[PW91] CoCd₂ (space group Fddd): density of states within about 0.4 eV of the Fermi level = 0.689 states/eV per atom, spin polarisation near the Fermi level = -40.96 %, largest spin moment on one atom = 1.134 μB
[PBE+U] MgFeMo₂O₈ (space group C2/m): volume = 14.1 Å³/atom
[PET-OMAD-S (machine-learned potential)] CdHg₃STe₃ (space group Pmm2), +2.25% uniaxial strain along [100] (remark: without LO-TO splitting): top optical phonon = 233 cm-1
[GLLB-SC] Cu2S (space group Pn-3m): mean electron mass = 0.30 m_e
[PBEsol+D3(BJ)] Te-I, -2% biaxial strain in the (0001) plane: volume = 29.3 Å³/atom; vs measured: unstrained Te (P3121): volume 33.99 Å³/atom (diffraction)
[DFT-LDA] RhCo (space group P6̄m2), +1% biaxial strain in the (0001) plane (remark: doubtful): volume = 12.0 Å³/atom
[rSCAN] K2PdC2 (space group P-3m1), -1.2% uniaxial strain along [0001]: energy relative to the unstrained cell = 3.056 meV/atom, uniaxial stress, positive in tension = -3.303 GPa
[PET-OMAD-S+D3(BJ) (machine-learned potential)] ordered Si₂.₅Ge₀.₅C₂ (space group I4̄), +1% biaxial strain in the (001) plane, other dimensions held (remark: without LO-TO splitting): top optical phonon = 760 cm-1
[MACE-MPA-0 (machine-learned potential)] VC (space group P6̄m2), +2% biaxial strain in the (0001) plane, other dimensions held: energy relative to the unstrained cell = 14.68 meV/atom, mean in-plane stress, positive in tension = 12.17 GPa
[vdW-DF-cx] W₃PtS₈ (space group P6̄m2): energy of formation = -0.73 eV/atom
[DFT (PBE)] FePb2TaO6 (space group Fm-3m): volume = 13.2 Å³/atom
[DFT (PBEsol)] Cd₂Zn₃S₃Se₂ (space group R3m): calculated band gap = 0.74 eV